Pb7S2Se2Te3 (C2/m)
functional: DFT-LDA
calculated largest spacing between adjacent energy levels near the Fermi level: 0.509 eV
calculated HOMO-LUMO energy gap ΔE_HL: 0.509 eV

TaNbO₅ (P2/m, No. 10)
functional: WC
calculated largest spacing between adjacent energy levels near the Fermi level: 1.668 eV
calculated HOMO-LUMO energy gap ΔE_HL: 1.668 eV

M'-type LuTaO₄
functional: DFT (PBEsol)
calculated largest spacing between adjacent energy levels near the Fermi level: 3.984 eV
calculated HOMO-LUMO energy gap ΔE_HL: 3.984 eV

La4SSe5 (Immm)
functional: hybrid DFT (HSE06)
calculated largest spacing between adjacent energy levels near the Fermi level: 1.377 eV
calculated HOMO-LUMO energy gap ΔE_HL: 1.377 eV

Li₂MnBr₅ (Cm, No. 8), Ni(Mn), 1 out of 4
functional: HSE12
calculated largest spacing between adjacent energy levels near the Fermi level: 1.407 eV
calculated HOMO-LUMO energy gap ΔE_HL: 1.407 eV
total spin magnetic moment of the cell: 3 μ_B
maximum local spin moment: 4.069 μ_B

tetragonal Pb₃O₄
functional: BEEF-vdW
calculated largest spacing between adjacent energy levels near the Fermi level: 1.264 eV
calculated HOMO-LUMO energy gap ΔE_HL: 1.264 eV
experiment: band gap 2.25 eV (red lead)

In4Se3S (Pmm2)
functional: SOGGA
calculated largest spacing between adjacent energy levels near the Fermi level: 0.420 eV
calculated HOMO-LUMO energy gap ΔE_HL: 0.420 eV

InAl₂As₂Sb (Pm, No. 6), Ti(In) (next to 3 As and 1 Sb), 1 out of 4
functional: DFT (PBEsol)
remark: doubtful
calculated largest spacing between adjacent energy levels near the Fermi level: 0.334 eV

Ag3Cu3P2S8 (P1)
functional: hybrid DFT (HSE06)
calculated largest spacing between adjacent energy levels near the Fermi level: 2.392 eV
calculated HOMO-LUMO energy gap ΔE_HL: 2.392 eV
experiment: Ag1.5Cu1.5PS4 (alloy, Pmn21): band gap 2.37 eV (diffuse reflectance)

Ga7AlSb8 (Amm2), Zn substituting for Ga (site 3 of 4), 1 in 14
functional: hybrid DFT (HSE06)
calculated largest spacing between adjacent energy levels near the Fermi level: 0.718 eV
calculated HOMO-LUMO energy gap ΔE_HL: 0.000 eV

AlB5N6 (P3m1), Ga substituting for B (site 5 of 5), 20% Ga
functional: hybrid DFT (HSE06)
calculated largest spacing between adjacent energy levels near the Fermi level: 3.984 eV
calculated HOMO-LUMO energy gap ΔE_HL: 3.984 eV

Ge₆SSe₄Te (P3m1, No. 156), neutral V(Te), 48-atom host supercell
functional: PBE0
calculated largest spacing between adjacent energy levels near the Fermi level: 0.996 eV
calculated HOMO-LUMO energy gap ΔE_HL: 0.996 eV

I (C2, No. 5), neutral V(I) (site 1 of 4), 24-atom host supercell
functional: PBE0
calculated largest spacing between adjacent energy levels near the Fermi level: 0.833 eV
calculated HOMO-LUMO energy gap ΔE_HL: 0.676 eV
total spin magnetic moment of the cell: 1 μ_B
maximum local spin moment: 0.150 μ_B
experiment: undoped I (Cmce): band gap 1.3 eV

Sr₆SeTe₅ (C2/m, No. 12)
functional: DFT (r2SCAN)
calculated largest spacing between adjacent energy levels near the Fermi level: 2.205 eV
calculated HOMO-LUMO energy gap ΔE_HL: 2.205 eV

orthorhombic SrZrO₃ (Pnma, No. 62), Mo(Zr), dopant: Mo, 25%
functional: hybrid DFT (HSE06)
remark: doubtful: the cell isn't fully relaxed
calculated largest spacing between adjacent energy levels near the Fermi level: 1.600 eV
calculated HOMO-LUMO energy gap ΔE_HL: 1.330 eV
total spin magnetic moment of the cell: 2 μ_B
maximum local spin moment: 1.230 μ_B

PbCd₅S₃Te₃ (Cm, No. 8), neutral Pb(Cd) (site 4 of 5), 36-atom host supercell
functional: hybrid DFT (HSE06)
calculated largest spacing between adjacent energy levels near the Fermi level: 1.732 eV
calculated HOMO-LUMO energy gap ΔE_HL: 1.732 eV

MgSnC₂O₆ (R-3, No. 148), Ge(C), 1 out of 14
functional: hybrid DFT (HSE06)
calculated largest spacing between adjacent energy levels near the Fermi level: 4.765 eV
calculated HOMO-LUMO energy gap ΔE_HL: 4.765 eV

Na₅H₄F (R-3m, No. 166)
functional: DD-r2SCANH
calculated largest spacing between adjacent energy levels near the Fermi level: 6.739 eV
calculated HOMO-LUMO energy gap ΔE_HL: 6.739 eV

SrMnF₅ (C2/c, No. 15), O(F) (site 1 of 3), 1 out of 20
functional: HISS
remark: not the ground state
calculated largest spacing between adjacent energy levels near the Fermi level: 3.233 eV
calculated HOMO-LUMO energy gap ΔE_HL: 3.233 eV
total spin magnetic moment of the cell: 15 μ_B
maximum local spin moment: 3.457 μ_B

La₂NiZnO₆ (C2/m, No. 12), neutral Hᵢ, 40-atom host supercell
functional: DFT (PBEsol)
remark: doubtful: the moment doesn't fit the electron count, so bands are partly filled on this k-mesh
calculated largest spacing between adjacent energy levels near the Fermi level: 0.784 eV
calculated HOMO-LUMO energy gap ΔE_HL: 0.000 eV

AgNCO (Cmcm, No. 63), Ge(O), 1 out of 8
functional: HSE06+D3
remark: doubtful: the cell isn't fully relaxed
calculated largest spacing between adjacent energy levels near the Fermi level: 1.677 eV
calculated HOMO-LUMO energy gap ΔE_HL: 1.677 eV
experiment: undoped AgNCO (Cmcm): optical gap 4.0 eV (optical)

ScTl2SbTe4 (P2/m), Ge substituting for Sb, 1 in 4
functional: mBEEF
calculated largest spacing between adjacent energy levels near the Fermi level: 0.386 eV
calculated HOMO-LUMO energy gap ΔE_HL: 0.000 eV

BaO3 (Aea2), P substituting for O (5-fold site), 4.17% P
functional: hybrid DFT (HSE06)
calculated largest spacing between adjacent energy levels near the Fermi level: 1.992 eV
calculated HOMO-LUMO energy gap ΔE_HL: 1.992 eV
total spin magnetic moment of the cell: 1 μ_B
maximum local spin moment: 0.113 μ_B

AgZnPO₄ (I-4, No. 82)
functional: r2SCAN+rVV10
calculated largest spacing between adjacent energy levels near the Fermi level: 2.306 eV
calculated HOMO-LUMO energy gap ΔE_HL: 2.306 eV